First-principles data

We ran r2SCAN on orthorhombic BaLa2MgO5 (space group Immm, no. 71) (remark: without LO-TO splitting) and found that its ω_max(Γ) is 698 cm-1.
We ran PET-MAD-S 1.6 (machine-learned potential) on SnGe5S2Te4 (space group Cm) (+2% uniaxial strain along [100]) (remark: without LO-TO splitting) and found that its ω_max(Γ) is 228 cm-1.
Experiment gives unstrained As (A7, R-3m) a highest zone-centre phonon of 257 cm⁻¹ (A1g mode, approximate, Raman spectroscopy). We ran LDA on gray arsenic (-3% uniaxial strain along [11-20], other dimensions held) (remark: without LO-TO splitting) and found that its ω_max(Γ) is 230 cm-1.
When rhombohedral Ge3Sn (space group R-3m, no. 166) (+3% uniaxial strain along [11-20]) is calculated with PBEsol (remark: without LO-TO splitting), the ω_max(Γ) is 260 cm-1.
When tetragonal Hf2MoNi (space group P4/mmm, no. 123) (on the lattice of Hf2MoPd) is calculated with PBEsol (remark: doubtful: differences from other cells or methods may come from unequal k-meshes, smearings or other settings; without LO-TO splitting), the ω_max(Γ) is 186 cm-1.
When tetragonal GeMgS4Tl2 (space group I-42m, no. 121) is calculated with PBEsol (remark: without LO-TO splitting), the ω_max(Γ) is 387 cm-1.
We ran r2SCAN on MgBeSn2P4 (space group I-4) (remark: without LO-TO splitting) and found that its ω_max(Γ) is 521 cm-1.
When trigonal niobium subcarbide (Nb2C) (space group P-3m1, no. 164) (-1.2% uniaxial strain along [0001]) is calculated with r2SCAN (remark: without LO-TO splitting), the ω_max(Γ) is 616 cm-1.
When tetragonal AlHg3La (space group I4mm, no. 107) (+1% biaxial strain in the (001) plane, other dimensions held) is calculated with PBEsol (remark: without LO-TO splitting), the ω_max(Γ) is 298 cm-1.
When RbYLuF7 (space group Amm2) (on the lattice of CsYLuF7) is calculated with r2SCAN (remark: without LO-TO splitting), the ω_max(Γ) is 493 cm-1.
Experiment gives SiC (3-layer polytype, F-43m) a highest zone-centre phonon of 795 cm⁻¹ (Raman). We ran HSE06 on 4H-carborundum (remark: without LO-TO splitting) and found that its ω_max(Γ) is 943 cm-1.
When CsCl-type ruthenium monosilicide (-3.6% uniaxial strain along [111]) is calculated with vdW-DF-cx (remark: without LO-TO splitting), the ω_max(Γ) is 341 cm-1.
We ran r2SCAN on Co4AlIn2Ge (space group Pmmm) (+1.5% biaxial strain in the (001) plane) (remark: without LO-TO splitting) and found that its ω_max(Γ) is 279 cm-1.
We ran r2SCAN on Zn3TeS2 (space group I212121) (remark: without LO-TO splitting) and found that its ω_max(Γ) is 323 cm-1.
We ran PBEsol on LiAgS (space group Cmme) (remark: without LO-TO splitting) and found that its ω_max(Γ) is 388 cm-1.
We ran PBEsol on ZrGaSi2 (space group I4/mmm) (remark: without LO-TO splitting) and found that its ω_max(Γ) is 286 cm-1.
When W2InGaO8 (space group Imm2) is calculated with r2SCAN (remark: without LO-TO splitting), the ω_max(Γ) is 770 cm-1.
When cubic InPd2Zn (space group Fm-3m, no. 225) is calculated with BEEF-vdW (remark: without LO-TO splitting), the ω_max(Γ) is 158 cm-1.
We ran r2SCAN on tetragonal Cd4MgSe5 (space group I-4m2, no. 119) (on the lattice of Cd4MgS5) (remark: without LO-TO splitting) and found that its ω_max(Γ) is 349 cm-1.
When Cd3Hg3S4Se2 (space group P3m1) is calculated with MACE-MPA-0 (machine-learned potential) (remark: without LO-TO splitting), the ω_max(Γ) is 262 cm-1.
We ran r2SCAN on cubic Al4NbSc (space group F-43m, no. 216) (remark: without LO-TO splitting) and found that its ω_max(Γ) is 527 cm-1.
When trigonal Cu3S5Sc3Se (space group P31m, no. 157) (on the lattice of Cu3Al3SeS5) is calculated with PBEsol (remark: without LO-TO splitting), the ω_max(Γ) is 443 cm-1.
We ran r2SCAN on Cd2GeSiSb4 (space group I-4) (remark: without LO-TO splitting) and found that its ω_max(Γ) is 325 cm-1.
We ran LDA on cubic AuBaSbSr (space group F-43m, no. 216) (remark: without LO-TO splitting) and found that its ω_max(Γ) is 113 cm-1.